Calculated properties

| crystal | space group | system | experimental value | theory | remark | result |
|---|---|---|---|---|---|---|
| InNiRbCl6 | P312 | neutral Cl interstitial (Cl_i), 27-atom cell | - | PBEsol+DMFT | - | long-time d-shell moment in the paramagnet (maximum over sites) 1.841 Bohr magnetons; largest equal-time local magnetic moment of any d shell 1.887 Bohr magnetons |
| FeRuLa2Si4 | Amm2 | - | - | PBEsol+DMFT | - | long-time d-shell moment in the paramagnet (maximum over sites) 0.412 Bohr magnetons; largest equal-time local magnetic moment of any d shell 1.750 Bohr magnetons; quasiparticle mass enhancement 1.248 |
| CuBaBSe3 | C2/m | - | - | SevenNet-l3i5 (machine-learned potential) | - | lowest optical phonon frequency at Γ (imaginary shown as negative) -38.00 cm-1 |
| Mo2ZrB4 | Immm | (010) surface, 8.2 Å film | - | r2SCAN+D3(BJ)-ATM | - | γ_surf 3.82 J/m² |
| AgScSe2 | P212121 | (100) surface, 6.0 Å film | - | r2SCAN+D3(BJ) | - | valence band maximum below the vacuum level 5.52 eV |
| Pt3PdCo4 | Cm | - | - | GGA-PBEsol | - | Pt–neighbour distance averaged over the 13 closest atoms 2.694 angstrom; Pd–neighbour distance averaged over the 13 closest atoms 2.696 angstrom |
| Al3AuCa3Ge2 | P31m | neutral Ca-site vacancy (VCa), 27-atom cell | - | r2SCAN meta-GGA | - | mean outward displacement of first-shell atoms from the defect site -0.051 angstrom; max. displacement of host atoms 0.153 angstrom |
| CdCu2Ca5 | Fmmm | Na substituting for Ca (NaCa) (9-fold site), 1 in 20 | - | SevenNet-l3i5 (machine-learned potential) | - | ΔE_sub 0.55 eV |
| CuFeHf2 | Fm-3m | (110) surface, 8.9 Å film | - | GGA-PBEsol | - | γ_surf 1.92 J/m² |
| Ag3KTe2 | C2/m | (110) surface, 8.6 Å film | - | HSE06 hybrid DFT | - | electron affinity 2.85 eV |
| In2PAs | Pmn21 | (100) surface, 10.6 Å film | - | HSE06 hybrid DFT | - | theoretical bandgap energy 1.53 eV |
| Nb5TiC6 | C2/m | - | - | r2SCAN meta-GGA | - | heat of formation -0.77 eV/atom |
| Zn4Mg3O7 | Imm2 | Ca substituting for Mg (CaMg) (site 2 of 2), 1 in 6 | - | PBEsol+D3 | doubtful: it includes the strain energy of another functional's geometry | ΔE_sub -0.38 eV |
| CuZrGe | Pnma | (001) surface, 11.0 Å film | - | GGA-PBEsol | - | DOS within ~0.2 eV of EF 0.697 states/eV per atom |
| HfZr2NbN4 | P2/m | C substituting for N (next to 2 Hf, 1 Nb and 3 Zr), 1 in 16 | - | r2SCAN meta-GGA | - | lattice constant a 5.544 angstrom; lattice constant b 3.209 angstrom; lattice parameter c 5.562 angstrom; average of the 6 shortest interatomic distances from the doping site 2.239 angstrom; volume change per atom 0.498 % |
| SrRh2SiGe | I4mm | As substituting for Ge, 1 in 5 | - | HSE06 hybrid DFT | - | ΔE_sub -0.22 eV |
| AgPdAuSn4 | P2/m | - | - | GGA-PBEsol | - | mean atomic volume 22.5 Å³ per atom |
| Zn2AuMg3 | P4/mmm | - | - | PET-OMat-S (machine-learned potential) | without LO-TO splitting | highest phonon wavenumber at q = 0 (without LO–TO splitting) 254 cm-1 |
| Sn3Bi6Sb2As | C2/m | - | - | MACE-MPA-0 (machine-learned potential) | doubtful: the cell and its end members may not have kept one structure | SnBi2Sb–SnBi2As mixing energy (R-3m endmembers as reference) 3.360 meV atom⁻¹ |
| RhYGe | Pnma | (110) surface, 7.2 Å film | - | HISS | - | work function φ 3.72 eV |
| CoAsO4 | C2/m | 2D slab, 2 layers | - | TASK | - | valence band maximum below the vacuum level 7.55 eV |
| ordered Mg0.25Zn0.75S | Cm | Ga substituting for Zn (GaZn) (site 1 of 3), 1 in 12 | Mg0.25Zn0.75S (alloy, P63mc): band gap 3.95 eV (film, 300 K, optical transmission) | r2SCAN meta-GGA | doubtful: the moment doesn't fit the electron count, so bands are partly filled on this k-mesh | theoretical largest Eg near the Fermi energy 1.914 eV; theoretical energy gap between occupied and unoccupied states 0.000 eV |
| Al2InScN4 | P3m1 | neutral N-site vacancy (VN) (next to 3 Al and 1 In), 32-atom cell | - | r2SCAN meta-GGA | doubtful | net spin magnetic moment per cell 0.218 Bohr magnetons; maximum local spin moment 0.011 Bohr magnetons |
| CoAuS2 | R-3m | (10-10) surface, 9.6 Å film | - | r2SCAN meta-GGA | - | average nearest-neighbor distance 2.214 angstrom; film thickness t from the outermost nuclear positions 8.769 angstrom; separation of the closest pair of atoms 2.067 angstrom |
| Au4GeO4 | P42/n | - | - | r2SCAN meta-GGA | doubtful: two programs disagree under PBEsol | transverse sound velocity vt of the polycrystalline aggregate 1.021 km s⁻¹; Debye temperature from elastic wave velocities 137.9 K |
| ZnAg2AsS4 | I-4 | neutral Ag-on-As antisite (AgAs), 32-atom cell | - | v2-sregTM | - | DOS within ~0.4 eV of EF 0.239 states/eV per atom |
| ZrSnS4 | - | neutral Zr vacancy in a sheet, 36-atom cell | - | HSE06 hybrid DFT | doubtful | valence band maximum below the vacuum level 6.98 eV |
| Ru2YCP | Cmcm | (100) surface, 5.6 Å film | - | r2SCAN+SOC | - | work function φ 4.00 eV |
| InAlBP3 | P3m1 | (11-20) surface, 5.6 Å film | - | rMS-RPBEl | - | theoretical direct gap Eg,dir 0.868 eV |
| Fe5Si | P-3m1 | (11-20) surface, 5.9 Å film | - | r2SCAN meta-GGA | - | DOS within ~0.2 eV of EF 0.623 states/eV per atom; spin polarization P close to the Fermi level -48.71 %; maximum local spin moment 2.800 Bohr magnetons |
| ZnRu3Si2 | P4/mmm | - | - | GGA-PBEsol | - | heat of formation -0.52 eV/atom |
| SnInSe3 | P-1 | - | - | HSE06 hybrid DFT | doubtful: the average over energy may be far from the value at the Fermi level itself, and can even change the other way | DOS within ~0.4 eV of EF 0.169 states/eV per atom |